With DFT-PBEsol, we obtain for trigonal Ga5BAs6 in P3m1 ((10-10) biaxial strain, ε = +1.5%) a c lattice constant of 19.59 Å, a crystal density of 5.111 g/cc, an average nearest-neighbor distance ⟨d_NN⟩ of 2.368 Å, a shortest bond length from B to its first coordination sphere of 2.080 Å, a first-shell B bond distance (max.) of 2.080 Å and a (10-10) out-of-plane strain of -0.999 %. With GLLB-SC, we obtain for InAl3P2As2 in Pmm2 (-1.6% uniaxial strain along [100]) a hole conductivity effective mass (directional harmonic mean) of 0.313 m_e. With DFT-r2SCAN, we obtain for an isolated sheet of Al2TeSe an average nearest-neighbor distance ⟨d_NN⟩ of 2.553 Å, a thickness excluding van der Waals radii of 4.967 Å, a lattice parameter a of 3.929 Å and an average nearest-neighbor distance at the 4-coordinate Al site of 2.569 Å. With DFT-PBE, we obtain for tetragonal K3NbO8 in I-42m a crystal density of 2.925 g/cc, an average nearest-neighbor distance ⟨d_NN⟩ of 1.859 Å, a lattice parameter a of 6.899 Å, a c lattice constant of 8.067 Å and a mean first-shell distance ⟨R⟩ for the K site of 2.987 Å. Experimentally, K3NbO8 (I-42m) has a = 6.79, c = 7.88 Å (K3CrO8 type). Calculations on trigonal InAl2P3 in P3m1 with PBE+D3 yield an electron band mass of 0.35 m_e. With DFT (LDA), we obtain for trigonal SnPbSSe in P3m1 (cell parameters taken from ZnPbSSe) a theoretical band gap of 0.00 eV. Calculations on MgGeSn2N4 in I-4 with PET-MAD-S 1.6 (machine-learned potential) yield a C11 of 167.2 GPa, a C12 of 83.68 GPa, a C13 of 105.9 GPa, a C33 of 137.0 GPa and a C44 of -378.8 GPa. Calculations on rhombohedral MoSeTe in R3m with DFT-r2SCAN (remark: doubtful: it includes the strain energy of another functional's geometry) yield a formation enthalpy of -0.47 eV atom⁻¹. Calculations on hexagonal HfB2 (at 8 GPa) with DFT-PBEsol yield a volumetric change of -2.834 %. With DFT-PBEsol, we obtain for wurtzite AlP in P63mc a mean atomic volume of 20.5 Å3/atom. With DFT-PBE, we obtain for monoclinic Pt2GeSi in P21/m (biaxially strained by +1.5% in the (010) plane, cell otherwise fixed) an average nearest-neighbor distance ⟨d_NN⟩ of 2.469 Å, a shortest bond length from Pt to its first coordination sphere of 2.423 Å and a first-shell Pt bond distance (max.) of 3.235 Å. Calculations on rhombohedral YGaO3 in R32 (R32 site ordering, fraction of unlike pairs = 71%) with PBE0 yield a theoretical band gap of 5.68 eV. With DFT-r2SCAN, we obtain for monoclinic PtNi3Ge2Si2 in Pm a mean atomic volume of 13.4 Å3/atom. With MACE-MPA-0 (machine-learned potential), we obtain for YTaReZn in F-43m (remark: without LO-TO splitting) a maximum zone-center phonon frequency (no LO-TO splitting) of 185 1/cm. Calculations on cubic ScYOsMg in F-43m with DFT-PBE yield a mean atomic volume of 20.4 Å3/atom. With DFT-PBEsol, we obtain for rhombohedral RuCoSi4 in R-3m (at 10 GPa) a DOS within ~0.2 eV of E_F of 0.340 states/eV per atom. With DFT-r2SCAN, we obtain for hexagonal Fe2SSe in P-6m2 (at 4 GPa) a DOS within ~0.2 eV of E_F of 0.838 states/eV per atom and an average Fermi velocity of 2.802 10⁵ m/s. With GW (G0W0@PBE), we obtain for 3C-SiC in F-43m a theoretical band gap of 2.23 eV. In experiments on it, the band gap is 2.3 eV (β (cubic, 3C)). With MACE-MPA-0 (machine-learned potential), we obtain for rhombohedral SrAl2SnO6 in R3 a C44 of 60.58 GPa, a ν_VRH of 0.278, a v_L (polycrystal) of 6.994 km/s, a transverse acoustic velocity v_T in polycrystalline form of 3.881 km/s and an elastic Debye temperature θ_D of 576.5 K. Calculations on monoclinic Ba4ZrSnO8 in C2/m with WC yield an electron band mass of 0.47 m_e. With DFT-HSE06, we obtain for MgLaScO4 in I4mm (at 8 GPa) a theoretical band gap of 4.21 eV. With DFT-r2SCAN, we obtain for B2 CaCd in Pm-3m a formation enthalpy of -0.38 eV atom⁻¹. With WC, we obtain for trigonal W2Mo in P-3m1 ((0001) biaxial strain, ε = -1.5%) a DOS within ~0.2 eV of E_F of 0.494 states/eV per atom and an average Fermi velocity of 8.101 10⁵ m/s. With SevenNet-l3i5 (machine-learned potential), we obtain for Pb2TeO5 in C2/m a mean atomic volume of 18.6 Å3/atom. Experimentally, Pb2TeO5 (Cc) has a volume of 14.62 Å³/atom (diffraction).